Calculated properties

crystal  space group  case  lab value  functional  remark  result
RbCsAg3AuSb2  Cm  -  -  HSE06  -  compression modulus 21 GPa
Lu3ScS3O4  Amm2  -  -  PBEsol  -  mean atomic volume 15 A^3/atom
BeZn3S2Se2  Pm  -  -  r²SCAN  -  CBM effective mass 0.22 mₑ
Au4Ge4BiSb3  P3m1  -  -  BEEF-vdW  -  formation enthalpy 0.1 eV/atom
Y4Te3Se2S2  C2  -  -  r²SCAN  -  maximum zone-centre vibrational frequency of the computational cell 262.1 cm-1
CaCsSCl  R3m  using the CaTlSCl cell parameters  -  r2SCAN+rVV10  -  lowest Γ-point phonon frequency excluding acoustic modes (imaginary reported as negative) 89.67 cm-1
Zr2CoSi2 (zirconium cobalt silicide)  C2/m  uniaxially strained by -1% along [100]  -  PET-OMat-S (machine-learned potential)  -  lowest Γ-point phonon frequency excluding acoustic modes (imaginary reported as negative) 127.8 cm-1
BaGeO3  P212121  -  -  LDA  doubtful: it includes the strain energy of another functional's geometry  formation enthalpy -2.6 eV/atom
magnesium metavanadate (MgV2O6)  C2/m  (001)-plane biaxial strain: +0.8%  MgV2O6 (C2/m): a = 9.279, b = 3.502, c = 6.731 Å (powder, X-ray diffraction, on the paper's own axes)  r²SCAN  doubtful: this method may have relaxed the cell to another structure than the given one  a-axis length 9.834 Å; unit-cell parameter b 3.471 Å; length of lattice vector c 6.973 Å; calculated density 3.135 g/cm3; average nearest-neighbour interatomic distance 1.733 Å; min. O–1NN distance 1.627 Å
ordered Sn0.5Ge0.4Si0.1  Imm2  -  -  BLYP  -  calculated electronic band gap 0.0 eV
CsPdBr3  C2/m  +3% biaxial strain in the (100) plane  -  r2SCAN+D3(BJ)-ATM  -  mean atomic volume 37 A^3/atom
RbCdInBr6 (rubidium cadmium indium bromide)  P312  -  -  PBEsol  -  CBM effective mass 0.49 mₑ
Mg2AuAg intermetallic  Fm-3m  -  -  PBEsol  -  λep 0.269; average distance an electron travels between collisions at 300 K 21.90 nm
AgCu3Pt2 intermetallic  P3m1  -  -  r2SCAN-L  -  DOS near EF (about ±0.2 eV) 0.373 states/eV per atom
WTiSi4  P4/nmm  -  -  PET-OMat-S (machine-learned potential)  -  C44 155.7 GPa; VRH Poisson's ratio 0.227
Cs2CaMgI2Br4  I4/mmm  -  -  r²SCAN  -  mean atomic volume 37 A^3/atom